tetragonal barium bismuth niobate in I4/mmm, #139 | HSE06 | calculated E_g (direct) 3.24 eV | calculated energy gap including spin-orbit interaction 2.75 eV | theoretical density 7.72 g/cc | E_hull (compound itself excluded from the hull) 32 meV per atom; vs experiment: band gap 3.3 eV (tetragonal)
tetragonal Mn₅Ga₂O₈ in I4̄, #82 | r2SCAN+U | calculated E_g (direct) 1.21 eV
orthorhombic K₂SrI₄ in Imma, #74 | r2SCAN+rVV10 | calculated E_g (direct) 4.36 eV
cubic Rb₂AgBiBr₆ in Fm3̄m, #225 | HSE06 | calculated E_g (direct) 3.22 eV
gamma-tricalcium phosphate | r2SCANh | calculated E_g (direct) 7.34 eV | theoretical density 3.50 g/cc; vs experiment: density 3.462 g/cm³ (γ (tuite structure), synthetic, directly measured density)
monoclinic CsAgAu₂S₂ in C2/m, #12 | HSE06 | calculated E_g (direct) 2.45 eV
trigonal Mn₃Si₂O₅(OH)₄ in P31m, #157 | PBE | calculated E_g (direct) 1.03 eV
elpasolite Rb₂NaBiF₆ | HSEsol | calculated E_g (direct) 6.39 eV | theoretical density 4.78 g/cc | E_hull (compound itself excluded from the hull) 21 meV per atom
NaHgF4 in I-4m2 | HSE06 | calculated E_g (direct) 2.43 eV | theoretical density 4.96 g/cc
tetragonal K₂MgSnO₄ in I4̄, #82 | HSE06 | calculated E_g (direct) 4.42 eV
orthorhombic Hf₂ZrO₆ in Pmn2₁, #31 | HSE06 | calculated E_g (direct) 5.49 eV
LiInS2 in Cm | r2SCANh | calculated E_g (direct) 2.61 eV | theoretical density 3.40 g/cc; vs experiment: LiInS2 (Pna21): band gap 3.56 eV (295 K, optical transmittance), density 3.44 g/cm³ (single crystal, annealed, rose-coloured)
rhombohedral Ba₂LuBeO₃(BO₃) in R3m, #160 | HSE06 | calculated E_g (direct) 5.76 eV
tetragonal CaCdO₂ in I4₁/amd, #141 | r2SCANh | calculated E_g (direct) 3.44 eV | theoretical density 5.78 g/cc | E_hull (compound itself excluded from the hull) -1 meV per atom; vs experiment: Cd0.5Ca0.5O (alloy, Fm-3m): optical gap 2.83 eV
fluorite-type manganese(II) fluoride | r2SCAN | calculated E_g (direct) 3.46 eV; vs experiment: MnF2 (rutile, P42/mnm): band gap 9.0 eV
orthorhombic erbium aluminate in Cmcm, #63 | HSE06 (remark: 4f levels left out) | calculated E_g (direct) 5.28 eV